{"formula": "ilmenite NiTiO₃", "case": "substitutional Ir impurity at the Ni site (Ir_Ni), 1 out of 8", "xc": "DD-PBE0", "calculated widest gap near the Fermi level [eV]": 1.651, "calculated gap between filled and empty levels [eV]": 0.000, "net spin moment of the cell [μB]": 13, "largest spin moment on one atom [μB]": 1.625}
{"formula": "BaMnCO3F2", "sg": "P63/m", "xc": "HSE", "calculated widest gap near the Fermi level [eV]": 5.463, "calculated gap between filled and empty levels [eV]": 5.463, "largest spin moment on one atom [μB]": 4.352}
{"formula": "monoclinic Pb₄CdTe₅", "sg": "C2/m", "xc": "r²SCAN", "calculated widest gap near the Fermi level [eV]": 0.738, "calculated gap between filled and empty levels [eV]": 0.738}
{"formula": "tetragonal WO₃", "sg": "P4̄2₁m", "case": "substitutional Ir impurity at the W site (Ir_W), 1 out of 8", "xc": "HSE", "remark": "doubtful", "calculated widest gap near the Fermi level [eV]": 1.262, "experiment": "undoped WO3 (monoclinic, P21/c): band gap 2.8 eV"}
{"formula": "monoclinic MgHgZnS₃", "sg": "C2", "case": "substitutional Bi impurity at the Hg site (Bi_Hg), 1 out of 5", "xc": "r²SCAN", "remark": "doubtful: a missing or small moment may come from starting with too little spin, or none", "calculated widest gap near the Fermi level [eV]": 1.807, "calculated gap between filled and empty levels [eV]": 0.000}
{"formula": "monoclinic HfZrS₂Se₂", "sg": "P2₁/m", "case": "neutral Se on the Hf site (Se_Hf), 24 atoms per supercell", "xc": "rVV10", "calculated widest gap near the Fermi level [eV]": 0.651, "calculated gap between filled and empty levels [eV]": 0.651}
{"formula": "monoclinic CaY₂Se₄", "sg": "P2/m", "case": "neutral vacant Se site (Va_Se) (5-fold site), 28 atoms per supercell", "xc": "r2SCAN+D3(BJ)", "calculated widest gap near the Fermi level [eV]": 1.286, "calculated gap between filled and empty levels [eV]": 0.256}
{"formula": "CdI2-type HfSe₂", "case": "substitutional Ni impurity at the Hf site (Ni_Hf), 1 out of 18", "xc": "HISS", "calculated widest gap near the Fermi level [eV]": 1.001, "calculated gap between filled and empty levels [eV]": 1.001, "experiment": "undoped HfSe2 (P-3m1): band gap 1.1 eV"}
{"formula": "triclinic Co₂B₂O₅", "sg": "P1̄", "case": "substitutional F impurity at the O site (F_O) (site 5 of 5), 1 out of 20", "xc": "HSE", "calculated widest gap near the Fermi level [eV]": 2.109, "calculated gap between filled and empty levels [eV]": 2.109, "net spin moment of the cell [μB]": 23, "largest spin moment on one atom [μB]": 2.703}
{"formula": "hexagonal BaSn₃O₄", "sg": "P6̄2c", "case": "substitutional Sr impurity at the Ba site (Sr_Ba), doped with 16.7% strontium", "xc": "HISS+SOC", "calculated widest gap near the Fermi level [eV]": 2.904, "calculated gap between filled and empty levels [eV]": 2.904}
{"formula": "rhombohedral Mo₃Te₄", "sg": "R3̄", "case": "substitutional N impurity at the Te site (N_Te) (3-fold site), 1 out of 16", "xc": "r2SCAN+SOC", "calculated widest gap near the Fermi level [eV]": 0.328, "calculated gap between filled and empty levels [eV]": 0.000, "experiment": "undoped Mo3Te4 (hR15, R-3): band gap 0 eV (a metal, no gap)"}
{"formula": "tetragonal LaVO4", "sg": "I41/amd", "case": "Sr substituting for La, 1 in 6", "xc": "r2SCAN+rVV10", "calculated widest gap near the Fermi level [eV]": 3.407, "calculated gap between filled and empty levels [eV]": 0.000, "experiment": "LaVO4 (P21/c): optical gap 3.4 eV (roughly, from a Tauc plot that assumes an indirect gap, at room temperature, by diffuse reflectance, on a polycrystal)"}
{"formula": "tetragonal AgAlGeSe₄", "sg": "I4̄", "case": "neutral Ag on the Ge site (Ag_Ge), 35 atoms per supercell", "xc": "HSE", "remark": "doubtful: a hybrid seldom loses a moment, so this one has probably kept a false state from its start", "calculated widest gap near the Fermi level [eV]": 1.777, "calculated gap between filled and empty levels [eV]": 0.000, "net spin moment of the cell [μB]": 0.000, "largest spin moment on one atom [μB]": 0.000, "experiment": "undoped AgAlGeSe4 (phase not stated): optical gap 2.02 eV (298 K)"}
{"formula": "monoclinic SrBiO₂Cl", "sg": "P2₁/m", "case": "neutral vacant Cl site (Va_Cl), 30 atoms per supercell", "xc": "HSE", "calculated widest gap near the Fermi level [eV]": 3.237, "calculated gap between filled and empty levels [eV]": 0.620, "net spin moment of the cell [μB]": 1, "largest spin moment on one atom [μB]": 0.029, "experiment": "undoped SrBiO2Cl (Cmcm): band gap 3.5 eV (powder)"}
{"formula": "15R-SiC", "sg": "R3m", "case": "Cr substituting for Si (site 5 of 5), 1 in 35", "xc": "r²SCAN", "calculated widest gap near the Fermi level [eV]": 1.792, "calculated gap between filled and empty levels [eV]": 1.792, "experiment": "undoped SiC (15R, R3m): band gap 2.99 eV (4.2 K)"}
{"formula": "AgAuS2", "sg": "P-1", "xc": "HSE", "calculated widest gap near the Fermi level [eV]": 0.627, "calculated gap between filled and empty levels [eV]": 0.627}